DFT results

According to DFT (PBEsol), Ti₄MoAl₃ [No. 8] has a V/N of 15.8 Å³ per atom.
At the DFT (PBE) level, LiMg₆GaO₈ [No. 123] (+1% uniaxial strain along [110]) shows a V/N of 9.6 Å³ per atom.
At the PBE+D3(BJ) level, HfSeTe [C2/m] shows a V/N of 26.8 Å³ per atom.
According to DFT-LDA, chalcopyrite AgInTe₂ has a V/N of 32.5 Å³ per atom. In experiments on it, the volume is 33.02 Å³/atom (diffraction).
According to r2SCAN meta-GGA, H₂MnFeO₄ [No. 26] (-1% uniaxial strain along [010]) has a V/N of 8.4 Å³ per atom.
At the DFT (PBEsol) level, TiS [No. 194] (+1.5% uniaxial strain along [11-20]) shows a V/N of 14.4 Å³ per atom. In experiments on unstrained TiS (P63/mmc), the volume is 15.18 Å³/atom (diffraction).
According to PET-MAD-S 1.6 (machine-learned potential), GaAlBN3 [P3m1] has a V/N of 9.2 Å³ per atom.
According to PET-OMAD-S+D3(BJ) (machine-learned potential), ordered InP₀.₅As₀.₅ [No. 115] has a V/N of 26.0 Å³ per atom.
According to MACE-MPA-0+D3(BJ) (machine-learned potential), ScZnInO₄ [No. 160] (+1% biaxial strain in the (0001) plane) has a V/N of 13.0 Å³ per atom.
According to PBE+D3(BJ), ordered W₀.₅Mo₀.₅Se₁.₇₅Te₀.₂₅ [No. 156] (-3% biaxial strain in the (0001) plane) has a V/N of 19.4 Å³ per atom.
According to r2SCAN meta-GGA, ordered Ge₀.₂₅Si₀.₇₅ [No. 11] has a V/N of 20.7 Å³ per atom.
At the r2SCAN meta-GGA level, ordered Zr₀.₅Ti₀.₅CoSi₂ [No. 6] (+3% biaxial strain in the (100) plane) shows a V/N of 13.9 Å³ per atom.
At the vdW-DF-C09 level, cubic Li3Bi [Fm-3m] shows a V/N of 18.9 Å³ per atom.
At the DFT (PBEsol) level, ThRu₂Ge₂ [No. 139] (+0.8% uniaxial strain along [110]) shows a V/N of 17.9 Å³ per atom.
At the r2SCAN meta-GGA level, Ba₃Hf₂O₇ [No. 139] (at 1.5 GPa) shows a V/N of 15.5 Å³ per atom.
According to MACE-MPA-0 (machine-learned potential), VF2 [P42/mnm] (+1% biaxial strain in the (001) plane) has a V/N of 13.2 Å³ per atom. Experiment gives unstrained VF2 (P42/mnm) a volume of 12.44 Å³/atom (diffraction).